First-principles data

Formula	Symmetry	System	measured	Theory	Remark	Result
triclinic ordered CsNbTe0.5S0.5Se2	P1	-	-	PET-MAD-S 1.6 (machine-learned potential)	-	polycrystalline shear modulus in the Voigt-Reuss-Hill approximation 7.65 GPa; Young's modulus E in the Hill approximation 19.89 GPa; VRH Poisson's ratio 0.301; longitudinal sound speed in the polycrystalline material 2.439 km/s; speed of sound (shear waves, polycrystal) 1.302 km/s; Θ<sub>D</sub> (elastic) 133.5 K
SiC	P42/mnm	+0.8% biaxial strain in the (001) plane	unstrained SiC (cubic, F-43m): smallest direct gap = 6.0 eV (300 K)	DFT-HSE06	-	computed minimum direct band gap 4.077 eV
TiCuB	Cmcm, #63	under biaxial strain of -2.25% in the (001) plane	-	DFT-HSE06	-	V/N 10.5 Å3/atom
ScRhPt2	P4/mmm	+2% uniaxial strain along [100]	-	PET-OMat-S (machine-learned potential)	-	strain energy per atom 3.377 meV atom⁻¹; axial stress under uniaxial loading (tensile positive) 3.486 GPa
NiAuCu2	R3m	-	-	HISS	-	DOS within ~0.2 eV of E<sub>F</sub> 0.278 states/eV per atom; spin polarization near E<sub>F</sub> -18.99 %; largest local spin magnetic moment μ<sub>spin</sub> 1.214 μ_B
copper gallium selenide	P3m1, #156	-	CuGaSe2 (I-42d): formation enthalpy = -316.6 kJ/mol	DFT-r2SCAN	-	E<sub>f</sub> -0.48 eV atom⁻¹
Cd<sub>2</sub>OTe	I-42d, #122	under biaxial strain of -1.5% in the (001) plane	-	DFT-PBEsol	without LO-TO splitting	top zone-centre optical mode 413 1/cm
Pt3Au6ZnHg2	Cmm2	-1% biaxial strain in the (100) plane	-	HSEsol	-	DOS within ~0.4 eV of E<sub>F</sub> 0.244 states/eV per atom; ⟨σ<sub>∥</sub>⟩ (tension positive) -1.313 GPa
HfScCu	P4/mmm, #123	-	-	DFT-r2SCAN	-	E<sub>f</sub> -0.08 eV atom⁻¹
Hf3S2Se3Te	P3m1	-	-	r2SCAN+D3(BJ)	-	cell length a 3.739 Å; unit-cell edge length c 18.65 Å; mass per unit volume 7.088 g/cm^3; mean nearest-neighbor separation 2.634 Å; min. S–1NN distance 2.552 Å; maximum first-shell S–neighbour separation r<sub>max</sub> 2.555 Å
BaMgHg<sub>2</sub>Al<sub>2</sub>	P-3m1, #164	at the lattice parameters of BaMgAu<sub>2</sub>Al<sub>2</sub>	-	DFT-HSE06	without LO-TO splitting	top zone-centre optical mode 284 1/cm
YScInGa	F-43m, #216	-	-	r2SCAN+D3(BJ)	-	DOS within ~0.2 eV of E<sub>F</sub> 0.482 states/eV per atom; average band velocity magnitude at E<sub>F</sub> 4.119 10⁵ m/s
GaBNAs	Pmc21	-	-	DFT-r2SCAN	doubtful: the gap is so narrow that the bands may be crossed or inverted	computed minimum direct band gap 0.095 eV
HfZr<sub>5</sub>Rh<sub>4</sub>Cu<sub>2</sub>	I4mm, #107	under biaxial strain of +3% in the (110) plane	-	r2SCAN-L	-	DOS within ~0.4 eV of E<sub>F</sub> 0.897 states/eV per atom
SrCaWMoO<sub>8</sub>	I-4, #82	-	-	DFT-r2SCAN	-	lowest zone-center optical phonon frequency (negative if imaginary) 87.76 1/cm
Pt<sub>3</sub>Pd<sub>3</sub>GeSi<sub>2</sub>	P-62m, #189	-	-	DFT-PBEsol	-	elastic tensor component C<sub>33</sub> 223.9 GPa; elastic tensor component C<sub>44</sub> 92.41 GPa; VRH Poisson's ratio 0.388; longitudinal sound speed in the polycrystalline material 4.609 km/s; speed of sound (shear waves, polycrystal) 1.971 km/s; Θ<sub>D</sub> (elastic) 271.7 K
Rb<sub>2</sub>SeCl<sub>4</sub>I<sub>2</sub>	I4/m, #87	-	-	DFT-PBEsol	-	bulk modulus 10 GPa
NbV<sub>3</sub>O<sub>10</sub>	P1, #1	-	-	DFT (LDA)	doubtful: it includes the strain energy of another functional's geometry	mixing energy relative to V<sub>2</sub>O<sub>5</sub> and Nb<sub>2</sub>O<sub>5</sub> in the Cc structure 18.58 meV atom⁻¹
Sn<sub>2</sub>GeSi	R3m, #160	-	-	PET-OMAD-S (machine-learned potential)	-	lowest zone-center optical phonon frequency (negative if imaginary) 29.50 1/cm
Y<sub>5</sub>RuAl<sub>4</sub>	P4/mmm, #123	at the lattice parameters of Sc<sub>5</sub>RuAl<sub>4</sub>	-	r2SCAN+D3(BJ)	-	DOS within ~0.2 eV of E<sub>F</sub> 0.260 states/eV per atom
GeSi<sub>7</sub>	Cm, #8	(001) biaxial strain, ε<sub>∥</sub> = -2.4%, ε<sub>⊥</sub> = 0	-	DFT-HSE06	without LO-TO splitting	top zone-centre optical mode 547 1/cm
Be2Zn3Se4Te	Imm2	-	-	DFT-PBEsol	-	V/N 21.1 Å3/atom
LaNbO4	I41/a	-3% uniaxial strain along [001]	unstrained LaNbO4 (monoclinic fergusonite, C2/c): band gap = 4.35 eV (powder, UV-vis diffuse reflectance)	GW (G0W0@HSE06)	-	computed electronic band gap 6.35 eV
antimony sulfobromide	C2/m, #12	under 2 GPa pressure	-	r2SCAN+D3(BJ)	without LO-TO splitting	top zone-centre optical mode 326 1/cm